First-principles data

SevenNet-l3i5 (machine-learned potential) predicts that B5SbAs4 in #160 has an energy of formation of 0.08 eV per atom.
PET-MAD-S 1.6 (machine-learned potential) gives ZrRuSi in #189 an energy of formation of -1.01 eV per atom.
PET-MAD-S 1.6 (machine-learned potential) gives Li4CaBi2 in #166 a shear modulus (Hill average) of 22.37 GPa, a Young's modulus (Hill average) of 53.40 GPa, a Poisson's ratio (Hill average) of 0.193, a longitudinal speed of sound in a polycrystal of 3.442 km/s, a transverse speed of sound in a polycrystal of 2.122 km/s and an elastic Debye temperature of 244.4 K.
HSE06 predicts that Sc2CoAs in #38 (biaxially strained by +2.4% in the (010) plane, cell otherwise fixed) has an energy relative to the unstrained cell of 17.05 meV/atom and a mean in-plane stress, positive in tension of 6.273 GPa.
PET-OMAD-S (machine-learned potential) predicts that Sr4Cu6AlGa in #42 has a volume of 22.4 Å³ per atom.
HSE06 gives MnReB8 in P2/m (remark: doubtful) an energy of formation of -0.05 eV per atom.
HSE06 predicts that GeAs2O7 in #176 (using the SiAs2O7 cell parameters) has a calculated band gap of 5.26 eV.
PBEsol predicts that Mn2Pd4SiGe in #38 (magnetic moments reversed on every other (010) plane) has a volume of 14.4 Å³ per atom.
PBEsol gives PdPtCu2O4 in #10 (ε = -3% along [001], all other strain components zero) (remark: doubtful) an energy relative to the unstrained cell of 16.80 meV/atom.
PBEsol predicts that CoPd3 in #59 (parallel spin alignment) has a volume of 13.7 Å³ per atom.
r²SCAN+rVV10 gives Re3S2Se2Te2 in #156 a calculated band gap of 0.00 eV.
HSE06 predicts that Ca3SiO in #62 (uniaxial strain ε = -2.25% along [100]) has a longest distance from Si to its first shell of neighbours of 3.605 Å and a mean transverse strain of 0.391 %.
rev-vdW-DF2 predicts that Mg2CdSn3O6 in #8 (+2.25% shear deformation between [100] and [010]) (remark: doubtful) has a hole mass (harmonic mean over directions) of 0.834 m_e.
Experimentally, unstrained TiGe2 (Fddd) has a band gap of 0 eV (metallic, no gap). HISS+SOC gives C54 TiGe2 in Fddd (+3% uniaxial strain along [100]) a calculated band gap of 0.00 eV.
optPBE-vdW gives Ca4Se3 in #166 a density of states within about 0.2 eV of the Fermi level of 0.160 states/eV per atom.
r2SCAN gives Co6PtNi in #12 (ε = +2.4% along [100], all other strain components zero) a density of states within about 0.2 eV of the Fermi level of 0.797 states/eV per atom, a spin polarisation near the Fermi level of -67.00 % and a largest spin moment on one atom of 2.034 μB.
r2SCAN predicts that Lu2ScAgO6 in #2 has an onset of strong absorption (10 per μm) of 1.859 eV, a reflectance at 589 nm of 27.44 %, a refractive index at 589 nm of 2.963, an extinction coefficient at 589 nm of 0.792, a refractive index at 193 nm of 2.180 and an extinction coefficient at 193 nm of 0.635.
PBEsol predicts that ordered Hf0.25Ti0.75O2 in #8 ((001) plane strained biaxially by -2%) has a hole mass (harmonic mean over directions) of 2.208 m_e, an energy relative to the unstrained cell of 8.274 meV/atom and a mean in-plane stress, positive in tension of -5.160 GPa.
When Sb2Se2Te (R3m) is measured, a = 4.112, c = 29.495 Å (diffraction). HSE06+D3 gives Sb2Se2Te in R3m a lattice constant a of 4.089 Å, a lattice constant c of 29.55 Å, a density of 6.158 g/cm³, a mean distance to the nearest neighbour of 2.888 Å, a shortest distance from Sb to its first shell of neighbours of 2.795 Å and a longest distance from Sb to its first shell of neighbours of 2.997 Å.
HSE06 predicts that Pb3Hg5S7Se in #156 has a calculated band gap of 0.62 eV.
optPBE-vdW predicts that TiAu4 in #87 (remark: doubtful: the average over energy may be far from the value at the Fermi level itself, and can even change the other way) has a density of states within about 0.2 eV of the Fermi level of 0.775 states/eV per atom.
MACE-MPA-0 (machine-learned potential) gives CdZnSSe in #186 a volume of 25.0 Å³ per atom.
B1WC predicts that Na2BePbP2 in P3m1 (-1% biaxial strain in the (0001) plane) has a calculated smallest direct gap of 1.285 eV, an energy relative to the unstrained cell of 2.105 meV/atom and a mean in-plane stress, positive in tension of -1.441 GPa.
TPSS gives CoPtNiSi3 in #25 (biaxially strained by +1% in the (100) plane, cell otherwise fixed) a density of states within about 0.2 eV of the Fermi level of 0.550 states/eV per atom.
mBJ predicts that Bi2Si2O7 in #12 ((001) plane strained biaxially by +0.5%) has a hole mass (harmonic mean over directions) of 1.037 m_e.
PBEsol gives BaYCuS2Te in Cmcm a hole mass (harmonic mean over directions) of 0.394 m_e.
PBEsol gives zinc metasilicate (ZnSiO3) in #62 a hole mass (harmonic mean over directions) of 1.977 m_e, a shear modulus (Hill average) of 147.0 GPa, a Young's modulus (Hill average) of 371.6 GPa, a median energy of the optical transitions of 11.39 eV and a Poisson's ratio (Hill average) of 0.264.
HSE06+D3(BJ) gives C7H11NO5 in #2 (ε = +2% along [010], all other strain components zero) a calculated smallest direct gap of 3.993 eV, a hole mass (harmonic mean over directions) of 6.675 m_e and a uniaxial stress, positive in tension of 0.359 GPa.
LDA gives FePdCu2 in #119 a lowest optical phonon at the zone centre (negative if imaginary) of 163.3 cm⁻¹.
GW (G0W0 from HSE06) gives ordered Mg0.25Hg0.75Se in #42 a calculated band gap of 0.71 eV.
r2SCAN gives Cd3Sn2S2Te3 in R3m a density of states within about 0.2 eV of the Fermi level of 0.129 states/eV per atom.
PET-MAD-S 1.6 (machine-learned potential) gives InGa4N2As3 in #160 (uniaxial strain ε = +2.4% along [11-20]) an energy relative to the unstrained cell of 2.548 meV/atom and a uniaxial stress, positive in tension of 1.872 GPa.